## Re2S2SeTe in Pm, no. 6
vdW-DF results
computed bandgap: 0.0 eV

## Y4H11F in Cm, no. 8, lattice fixed to that of La4H11F
r²SCAN+D3(BJ) results
remark: doubtful: a control may not isolate what it is meant to, or may not be quite as described
computed bandgap: 1.0 eV

## C17H22B10 in P-1, at 2 GPa
HSE06+D3 results
computed bandgap: 2.6 eV

## AlGa3N4 in Amm2, no. 38, lattice fixed to that of AlIn3N4
hybrid DFT (HSE06) results
computed bandgap: 1.9 eV
experiment: Al0.25Ga0.75N (alloy): optical gap 4.2 eV (film, nanostructure, 10 K, approximate absorption edge, waveguide layer in GaN quantum dot heterostructure, photoluminescence excitation)

## InGaP2 in P3m1, no. 156, under biaxial strain of +3% in the (0001) plane
r²SCANh results
computed bandgap: 1.0 eV
experiment: unstrained InGaP2 (phase not stated): band gap 1.8 eV

## TiAlMo5 in Fmm2, no. 42, P = 1.5 GPa
HSE12 results
computed bandgap: 0.0 eV

## InAl3PAs3 in Pmm2, no. 25, -2.4% [001] uniaxial strain
hybrid DFT (HSE06) results
computed bandgap: 2.0 eV

## Zr2RhNiCu2In2 in P-4m2, no. 115
hybrid DFT (HSE06) results
computed bandgap: 0.0 eV

## NbMoPtAl5 in Pmm2, no. 25
hybrid DFT (HSE06) results
computed bandgap: 0.0 eV

## TiTa2Mo in Immm
DFT (r2SCAN) results
computed bandgap: 0.0 eV

## Sc4ZrFe5 in P4/mmm, no. 123
DFT (r2SCAN) results
computed bandgap: 0.0 eV

## TiZr3S4Se4 in P3m1, no. 156, lattice fixed to that of TiW3S4Se4
HSE06+D3(BJ) results
computed bandgap: 0.0 eV

## Y2O2Te in I4/mmm, no. 139, under biaxial strain of +1% in the (110) plane
hybrid DFT (HSE06) results
computed bandgap: 1.6 eV

## NaScO2 in R-3m, no. 166
B3LYP results
computed bandgap: 3.7 eV

## Mg2PdO3 in Immm, no. 71, strained +6.75% in shear between [100] and [010]
DFT (PBEsol) results
computed bandgap: 0.0 eV

## Ge2TeSe6 in C2/m, on the lattice of Sn2TeSe6
r²SCAN+rVV10 results
computed bandgap: 0.0 eV

## Fe6CoSi7 in P4/mmm, no. 123
hybrid DFT (HSE06) results
computed bandgap: 0.0 eV

## Ta2NbB4 in Immm, no. 71
MS-B86bl results
computed bandgap: 0.0 eV

## AuPS2 in Pm, no. 6
B3PW91 results
computed bandgap: 1.9 eV

## La4Ge2SSe in Cmmm, at 1 GPa
DFT (PBEsol) results
computed bandgap: 0.0 eV

## NiTe2 in R-3m, no. 166
hybrid DFT (HSE06) results
computed bandgap: 0.0 eV
experiment: NiTe2 (P-3m1): band gap 0 eV (a metal, no gap)

## Sr2RhCoSi2 in P-4m2, no. 115, under biaxial strain of +3.6% in the (001) plane
hybrid DFT (HSE06) results
computed bandgap: 0.0 eV

## BiTeSe3 in P21/m, no. 11, P = 2 GPa
hybrid DFT (HSE06) results
computed bandgap: 0.0 eV

## LaHg2Al in Fm-3m, no. 225
BLYP results
computed bandgap: 0.0 eV